Calculated properties

| formula | symmetry | system | theory | remark | result | lab value |
|---|---|---|---|---|---|---|
| Ru7Ni3 intermetallic | C2/m, #12 | - | DFT (PBEsol) | - | E_f 0.16 eV per atom | - |
| Hf2Re3Fe intermetallic | R-3m, #166 | constrained to the Hf2Mn3Fe lattice | PBEsol+DMFT | - | max. long-lived d moment (PM state) 0.739 μB; largest unscreened (instantaneous) d-shell local moment 1.880 μB; quasiparticle mass renormalization 1.355 | - |
| β-TaNO | - | +0.75% shear deformation between [001] and [010] | r²SCAN0 | - | computed minimum vertical band gap 4.406 eV | unstrained TaNO (P21/c): smallest direct gap = 2.67 eV (powder, optical) |
| yttrium copper selenide Y2Cu2Se | P-6m2, #187 | - | PET-OMat-S (machine-learned potential) | - | polycrystalline shear modulus in the Voigt-Reuss-Hill approximation 25.24 GPa; Young's modulus (Voigt–Reuss–Hill average) 67.86 GPa; stiffness matrix element C11 106.8 GPa; stiffness matrix element C12 60.54 GPa; stiffness matrix element C13 50.27 GPa; stiffness matrix element C33 118.7 GPa | - |
| Hf1 La1 O6 Sb1 | P312, #149 | biaxial ε_∥ = +1%, (11-20) plane | BLYP | - | computed minimum vertical band gap 2.657 eV | - |
| MgPb3S3Se | R3m | +1.5% biaxial strain in the (0001) plane | AM05 | - | E_strained − E_unstrained 2.737 meV/atom; mean in-plane stress σ_∥ (positive = tensile) 1.255 GPa | - |
| TaNb2MoCo8 intermetallic | P3m1, #156 | - | rev-vdW-DF2 | - | density of states within about 0.4 eV of the Fermi energy 1.516 states/eV per atom; spin polarization near the Fermi level -2.87 %; maximum spin magnetic moment on a single atom 0.276 μB | - |
| ordered PdIrSi0.75Ge0.25 | I4mm, #107 | - | DFT-LDA | doubtful: it includes the strain energy of another functional's geometry | E_f -0.43 eV per atom | - |
| Ni3ZnAl2 intermetallic | P4/mmm, #123 | - | PET-OMat-S (machine-learned potential) | - | polycrystalline shear modulus in the Voigt-Reuss-Hill approximation 53.55 GPa; Young's modulus (Voigt–Reuss–Hill average) 143.9 GPa; stiffness matrix element C11 178.9 GPa; stiffness matrix element C12 142.5 GPa; stiffness matrix element C13 143.2 GPa; stiffness matrix element C33 170.4 GPa | - |
| ScZr2Ag3Al3 intermetallic | Amm2, #38 | - | DFT (r2SCAN) | - | density 6.232 g/cm³; average distance from each atom to its closest neighbor 2.714 Å; a 4.172 Å; unit cell dimension b 11.75 Å; lattice constant c 6.868 Å; mean distance d_avg of the 9 nearest atoms from the Ag site 2.797 Å | - |
| tellurium hexafluoride | Im-3m, #229 | 6 GPa | rev-vdW-DF2 | - | atomic volume 15.4 Å³/atom | - |
| Ag3 F1 O4 S1 | P-43m, #215 | -3.6% biaxial strain parallel to (001), zero out-of-plane strain | HLE17 | - | direction-averaged hole mass m_h (harmonic mean) 1.461 mₑ | - |